DFT results

| formula | symmetry | case | method | remark | result | observed |
|---|---|---|---|---|---|---|
| NaIO2Br2 | Cmcm, no. 63 | - | SevenNet-0 (machine-learned potential) | doubtful: it relaxed to a cell whose proportions differ from the given one's by over 8% | V/N 27.5 Å³ per atom | - |
| ZrSi | F-43m, no. 216 | under 12 GPa pressure | MS2 | - | V/N 24.3 Å³ per atom | ZrSi (Cmcm) at ambient pressure: volume 17.49 Å³/atom (diffraction) |
| NiVFeO4 | Cc, no. 9 | - | PBE+U | - | largest local magnetic moment (spin contribution) 4.270 Bohr magnetons | - |
| InGa2AlS6 | R3 | - | SevenNet-l3i5 (machine-learned potential) | - | V/N 19.5 Å³ per atom | - |
| MgCdZn4S6 | R3m | -1% biaxial strain in the (11-20) plane | DFT (LDA) | - | electron effective mass 0.18 m0 | - |
| In7GaTeSe7 | P3m1 | - | HSE06@PBE | - | calculated bandgap 0.63 eV | - |
| orthorhombic BaPbO3 | - | starting from the Imma phase | PBEsol0 | - | calculated lowest direct band-gap energy E_dir 1.289 eV | - |
| GaAlN2 | P3m1, no. 156 | biaxially strained by -2.4% in the (0001) plane | DFT (r2SCAN) | - | V/N 10.7 Å³ per atom | - |